{"formula": "CuCoNiAl intermetallic", "sg": "F-43m, no. 216", "xc": "PET-OMat-S (machine-learned potential)", "remark": "not the ground state", "elastic constant C11 [GPa]": 157.1, "elastic constant C12 [GPa]": 164.6, "elastic constant C44 [GPa]": 124.6}
{"formula": "AlBInN3", "sg": "P3m1, no. 156", "xc": "MACE-MPA-0 (machine-learned potential)", "elastic constant C11 [GPa]": -6640, "elastic constant C12 [GPa]": 6998, "elastic constant C13 [GPa]": 95.01, "elastic constant C33 [GPa]": 387.3, "elastic constant C44 [GPa]": -124.9}
{"formula": "rock-salt SnSe", "sg": "Fm-3m", "xc": "RPBE", "elastic constant C11 [GPa]": 110.3, "elastic constant C12 [GPa]": 11.31}
{"formula": "Ni", "sg": "Fm-3m", "xc": "PBE", "elastic constant C11 [GPa]": 278.1, "elastic constant C12 [GPa]": 159.0, "elastic constant C44 [GPa]": 131.6, "experiment": "C11 = 246.5 GPa (single crystal, 293 K, adiabatic), C12 = 154.9 GPa (single crystal, 300 K), C44 = 124.7 GPa (single crystal, 293 K, adiabatic)"}
{"formula": "AsPdSi", "sg": "F-43m, no. 216", "xc": "MACE-MPA-0 (machine-learned potential)", "elastic constant C11 [GPa]": 117.7, "elastic constant C12 [GPa]": 89.05, "elastic constant C44 [GPa]": -4.17}
{"formula": "MgAg4Sb2", "sg": "R-3m", "xc": "PET-MAD-S 1.6 (machine-learned potential)", "elastic constant C11 [GPa]": 97.57, "elastic constant C12 [GPa]": 74.68, "elastic constant C13 [GPa]": 48.32, "elastic constant C33 [GPa]": 69.88, "elastic constant C44 [GPa]": 4.30}
{"formula": "B1-molybdenum mononitride", "xc": "PET-OMAD-S (machine-learned potential)", "remark": "doubtful: the cell is unstable against strain in DFT", "elastic constant C11 [GPa]": 501.6, "elastic constant C12 [GPa]": 163.8, "elastic constant C44 [GPa]": -24.94}
{"formula": "Pt3Cu2Hg3 intermetallic", "sg": "P4mm, no. 99", "xc": "PET-MAD-S 1.6 (machine-learned potential)", "elastic constant C11 [GPa]": 154.5, "elastic constant C12 [GPa]": 88.44, "elastic constant C13 [GPa]": 93.38, "elastic constant C33 [GPa]": 123.3, "elastic constant C44 [GPa]": -3.44}
{"formula": "Au", "sg": "Fm-3m", "xc": "PBE", "remark": "doubtful", "elastic constant C11 [GPa]": 154.8, "elastic constant C12 [GPa]": 133.1, "Poisson's ratio (Hill average)": 0.437, "longitudinal speed of sound in a polycrystal [km/s]": 3.008, "experiment": "C11 = 186 GPa (fcc), C12 = 157 GPa (fcc, single crystal, 298 K), Poisson's ratio = 0.42 (fcc, as drawn), longitudinal speed of sound = 3280 m/s"}
{"formula": "C2SiW", "sg": "P3m1, no. 156", "xc": "MACE-MPA-0 (machine-learned potential)", "elastic constant C11 [GPa]": 252.2, "elastic constant C12 [GPa]": 246.6, "elastic constant C13 [GPa]": 134.3, "elastic constant C33 [GPa]": 411.8, "elastic constant C44 [GPa]": -1831}
{"formula": "zinc tin oxide (ZnSnO2)", "sg": "P4mm, no. 99", "xc": "PBE+D3(BJ)", "remark": "doubtful: the cell is unstable against strain in DFT", "elastic constant C11 [GPa]": 90.60, "elastic constant C12 [GPa]": 83.83, "elastic constant C13 [GPa]": 9.67, "elastic constant C33 [GPa]": 20.55, "elastic constant C44 [GPa]": -5.16}
{"formula": "fcc wolfram", "xc": "revTPSS", "remark": "doubtful: the cell is unstable against strain in DFT", "elastic constant C11 [GPa]": 79.58, "elastic constant C12 [GPa]": 422.1, "elastic constant C44 [GPa]": -141.4}
{"formula": "Pt", "sg": "Fm-3m", "xc": "GFN1-xTB (tight binding)", "elastic constant C11 [GPa]": 198.2, "elastic constant C12 [GPa]": 189.6, "elastic constant C44 [GPa]": -20.44, "experiment": "C11 = 346.7 GPa (fcc, 298 K), C12 = 250.7 GPa (fcc, 298 K), C44 = 76.5 GPa (fcc)"}
{"formula": "CSiTa", "sg": "P3212, no. 153", "xc": "PET-OMat-S (machine-learned potential)", "elastic constant C11 [GPa]": 121.9, "elastic constant C12 [GPa]": 318.3, "elastic constant C13 [GPa]": 148.6, "elastic constant C33 [GPa]": 368.4, "elastic constant C44 [GPa]": 96.42}
{"formula": "Li8OSe3", "sg": "Pm-3m, no. 221", "xc": "MACE-MPA-0 (machine-learned potential)", "remark": "doubtful: the cell is unstable against strain in DFT", "elastic constant C11 [GPa]": 71.54, "elastic constant C12 [GPa]": 10.32, "elastic constant C44 [GPa]": -31.00}
{"formula": "KPbAs", "sg": "P63/mmc", "xc": "MACE-MPA-0 (machine-learned potential)", "elastic constant C11 [GPa]": 36.14, "elastic constant C12 [GPa]": 44.76, "elastic constant C13 [GPa]": 8.13, "elastic constant C33 [GPa]": 26.03, "elastic constant C44 [GPa]": 6.65}
{"formula": "niobium titanium oxide (Nb3TiO8)", "sg": "P-43m, no. 215", "xc": "MACE-MPA-0 (machine-learned potential)", "elastic constant C11 [GPa]": 319.8, "elastic constant C12 [GPa]": 185.9, "elastic constant C44 [GPa]": -81.33}
{"formula": "Ge2SiTa", "sg": "P-4m2, no. 115", "xc": "PET-OMat-S (machine-learned potential)", "elastic constant C11 [GPa]": 77.65, "elastic constant C12 [GPa]": 41.81, "elastic constant C13 [GPa]": 76.38, "elastic constant C33 [GPa]": 140.4, "elastic constant C44 [GPa]": -6.75}
{"formula": "LuMg3 intermetallic", "sg": "Pm-3m, no. 221", "xc": "PET-OMAD-S (machine-learned potential)", "elastic constant C11 [GPa]": 24.55, "elastic constant C12 [GPa]": 31.30, "elastic constant C44 [GPa]": 35.40}
{"formula": "Cs2Zn3N2O", "sg": "P6/mmm", "xc": "MACE-MPA-0 (machine-learned potential)", "elastic constant C11 [GPa]": 45.42, "elastic constant C12 [GPa]": 61.93, "elastic constant C13 [GPa]": 0.14, "elastic constant C33 [GPa]": 42.23, "elastic constant C44 [GPa]": -4.76}
{"formula": "Bi2LiPZn4", "sg": "P4/mmm, no. 123", "xc": "PET-OMat-S (machine-learned potential)", "elastic constant C11 [GPa]": 32.85, "elastic constant C12 [GPa]": 26.92, "elastic constant C13 [GPa]": 17.63, "elastic constant C33 [GPa]": 69.62, "elastic constant C44 [GPa]": -8.86}
{"formula": "BrHg2P", "sg": "P3m1, no. 156", "xc": "PET-OMAD-S (machine-learned potential)", "elastic constant C11 [GPa]": 49.98, "elastic constant C12 [GPa]": 46.29, "elastic constant C13 [GPa]": 39.61, "elastic constant C33 [GPa]": 102.4, "elastic constant C44 [GPa]": -5.32}
{"formula": "nickel vanadium antimonide (Ni2VSb)", "sg": "Fm-3m, no. 225", "xc": "PET-OMat-S (machine-learned potential)", "remark": "doubtful: the cell is unstable against strain in DFT", "elastic constant C11 [GPa]": 126.0, "elastic constant C12 [GPa]": 151.2, "elastic constant C44 [GPa]": 60.59}
{"formula": "Bi2Cu4LiP", "sg": "P4/mmm, no. 123", "xc": "PET-MAD-S 1.6 (machine-learned potential)", "elastic constant C11 [GPa]": 49.14, "elastic constant C12 [GPa]": 30.85, "elastic constant C13 [GPa]": 40.67, "elastic constant C33 [GPa]": 99.07, "elastic constant C44 [GPa]": -20.90}